{"formula": "ZnCdFe4O8", "sg": "F-43m", "xc": "MACE-MPA-0 (machine-learned potential)", "remark": "not the ground state", "atomic volume [Å3/atom]": 11.9}
{"formula": "Mo2Co3Ni3", "sg": "#99", "case": "fixed Fe2Co3Ni3 cell", "xc": "DFT-PBEsol", "theoretical band gap [eV]": 0.00}
{"formula": "Bi2Te3", "sg": "#166", "xc": "DFT (LDA)", "theoretical band gap [eV]": 0.24, "lab value": "band gap = 0.13 eV (tetradymite-type, 300 K)"}
{"formula": "ordered Cr2Ga0.5Al0.5B2", "sg": "#65", "xc": "MACE-MPA-0 (machine-learned potential)", "softest optical mode frequency at q = 0 (negative if unstable) [cm-1]": 141.1}
{"formula": "AuCuSn2", "sg": "#44", "case": "(010)-plane biaxial strain: -1%", "xc": "rev-vdW-DF2", "density of states N(E) averaged over approximately E_F ± 0.4 eV [states/eV per atom]": 0.340}
{"formula": "hcp Hf", "sg": "#194", "case": "(10-10)-plane biaxial strain: -0.75%", "xc": "DFT-r2SCAN", "remark": "without LO-TO splitting", "highest phonon wavenumber at q = 0 (without LO–TO splitting) [cm-1]": 101}
{"formula": "SbSCl", "sg": "#62", "xc": "rev-vdW-DF2", "electron effective mass [mₑ]": 0.71}
{"formula": "YTiAl2O6", "sg": "I-42m", "case": "on the lattice of YLuAl2O6", "xc": "DFT-PBE", "magnetic moment per atom [μB/atom]": 0.10}
{"formula": "Pb4SnS2Te3", "sg": "#12", "case": "(001)-plane biaxial strain: -0.5%", "xc": "DFT (LDA)", "atomic volume [Å3/atom]": 29.2}
{"formula": "TlPb", "sg": "R-3m", "xc": "SCAN", "atomic volume [Å3/atom]": 30.0}
{"formula": "K2Na2OI2", "sg": "#139", "case": "+1.8% [100]/[001] shear strain", "xc": "DFT-PBEsol", "energy relative to the unstrained structure [meV atom⁻¹]": 0.155, "shear component of the stress tensor [GPa]": 0.093}
{"formula": "B6O", "sg": "R-3m", "case": "-4.5% uniaxial strain along [0001]", "xc": "DFT-r2SCAN", "lattice parameter along the a axis [Å]": 5.396, "lattice constant c [Å]": 11.73, "crystal density [g cm⁻³]": 2.725, "⟨d_NN⟩ [Å]": 1.559, "minimum first-shell distance around O [Å]": 1.497, "maximum distance from O to its first-shell neighbors [Å]": 1.497, "lab value": "unstrained B6O (B4C type, R-3m): density = 2.64 g/cm³ (powder); unstrained B6O (R-3m): a = 5.386, c = 12.319 Å (diffraction)"}
{"formula": "ordered Cd0.5Zn0.5Te", "sg": "#156", "case": "under uniaxial strain of -2% in the [11-20] direction", "xc": "DFT-r2SCAN", "reciprocal of the direction-averaged inverse hole effective mass [mₑ]": 0.255}
{"formula": "Y2Sc2GaN5", "sg": "#12", "xc": "DFT-r2SCAN", "mean bond length between the Ga site and its 6 nearest neighbours [Å]": 2.291}
{"formula": "SbFeO2F2", "sg": "C2/c", "xc": "DFT-r2SCAN", "atomic volume [Å3/atom]": 13.1, "lab value": "volume = 13.15 Å³/atom (293 K, diffraction)"}
{"formula": "Nb3TiO8", "sg": "#12", "case": "(001)-plane biaxial strain: -4.5%", "xc": "MACE-MPA-0 (machine-learned potential)", "energy relative to the unstrained structure [meV atom⁻¹]": 35.34, "mean in-plane stress σ_∥ (positive = tensile) [GPa]": -10.83}
{"formula": "Li2H2PCl", "sg": "#38", "xc": "PBE+D3(BJ)", "lattice parameter along the a axis [Å]": 3.451, "b lattice parameter [Å]": 3.738, "lattice constant c [Å]": 12.88, "crystal density [g cm⁻³]": 1.646, "⟨d_NN⟩ [Å]": 1.904}
{"formula": "SnSi4Ge5", "sg": "I-4", "xc": "GFN1-xTB (tight binding)", "remark": "doubtful", "electron effective mass [mₑ]": 0.32}
{"formula": "GeBiSbTe4", "sg": "#160", "xc": "DFT (LDA)", "formation energy per atom [eV/atom]": -0.12}
{"formula": "AlCl3", "case": "sheet, biaxial strain ε_∥ = +1%", "xc": "DFT-PBE", "reciprocal of the direction-averaged inverse hole effective mass [mₑ]": 2.127, "energy relative to the unstrained structure [meV atom⁻¹]": 0.886, "average in-plane stress σ_2D (+ tensile, − compressive) [N/m]": 0.516}
{"formula": "Y2CoOsO7", "sg": "Imma", "xc": "DFT-r2SCAN", "magnetic moment per atom [μB/atom]": 0.38}
{"formula": "Ti4CN3", "sg": "#47", "case": "under 12 GPa", "xc": "DFT-r2SCAN", "atomic volume [Å3/atom]": 9.3}
{"formula": "NiGe", "sg": "#221", "xc": "LAK", "density of states N(E) averaged over approximately E_F ± 0.2 eV [states/eV per atom]": 0.455, "average Fermi velocity [10⁵ m/s]": 7.028}
{"formula": "ordered GeS0.25Se0.75", "sg": "#6", "case": "(001)-plane biaxial strain: +2%", "xc": "rev-vdW-DF2", "reciprocal of the direction-averaged inverse hole effective mass [mₑ]": 0.576, "energy relative to the unstrained structure [meV atom⁻¹]": 4.836, "mean in-plane stress σ_∥ (positive = tensile) [GPa]": 1.690}